Crystal; Symmetry; Theory; Remark; Cell volume per atom [Å3/atom]; measured
Al4CuPt; #97; DFT-LDA; -; 14.9; -
Cd3S2Se; #44; Stillinger-Weber (force field); -; 25.8; -
Ga2AlIn3Cu6O12; #162; BLYP; -; 13.3; -
Zr3HfSi4S4; #107; DFT (PBE); -; 17.1; -
Al4SbPAs2; #6; GFN1-xTB (tight binding); -; 22.3; -
Cd2P3I; C2/c; DFT (PBEsol); -; 23.4; Cd2P3I (Cc): volume 23.74 Å³/atom (diffraction)
Nb2O5; Cm; r2SCAN meta-GGA; -; 12.8; Nb2O5 (C2/c): volume 11.91 Å³/atom (diffraction)
YLaN2; #123; DFT (PBEsol); -; 16.3; -
Be2TeSe; #115; PET-MAD-S 1.6 (machine-learned potential); -; 19.8; -
FeB-type TiSi; -; DFT (PBE); -; 14.9; -
CdSrGeTe4; #111; DFT (PBE); -; 35.2; -
CaI2; #58; r2SCAN meta-GGA; -; 41.9; -
zinc blende BeS; #216; DFT (PBE); -; 14.5; -
AlIn3N4; #26; MACE-MPA-0 (machine-learned potential); -; 14.5; -
BiSb3S4Br4; #6; PBE+D3(BJ); -; 26.2; -
Nb2LiKO6; #146; SevenNet-0 (machine-learned potential); -; 13.2; -
Ru3NbTa2; #123; DFT (PBE); -; 16.1; -
CdZn3Mg4Te8; #160; PBE+D4; -; 31.8; -
AlScYN3; #15; DFT (PBEsol); -; 11.4; -
MoWTa; #42; EAM (force field); -; 16.4; -
WSe3; P4/ncc; GFN1-xTB (tight binding); doubtful: it relaxed to a cell whose proportions differ from the given one's by over 8%; 25.9; -
Si3GeO8; P3; rigid-ion Morse (force field); -; 17.6; -
Al4NiTi; #38; PET-OMat-S (machine-learned potential); -; 14.7; -
orthorhombic NiGe; -; DFT (PBEsol); -; 13.1; volume 13.40 Å³/atom (diffraction)
SnGe3; #42; DFT (PBEsol); -; 27.1; -
TiHfGeSi3; #5; SevenNet-l3i5 (machine-learned potential); -; 15.6; -
BN; #187; DFT-LDA; -; 8.5; BN (F-43m): volume 5.91 Å³/atom (diffraction)
GaAlS3; C2/m; PET-MAD-S 1.6 (machine-learned potential); -; 19.0; -
ZnHg2Te3; #44; r2SCAN meta-GGA; -; 33.0; -
VNbP2; #44; PET-MAD-S 1.6 (machine-learned potential); -; 14.7; -
MoWTe4; #6; vdW-DF; doubtful: it relaxed to a cell whose proportions differ from the given one's by over 8%; 29.6; -
ZnBeO2; #156; MACE-MPA-0 (machine-learned potential); -; 9.6; -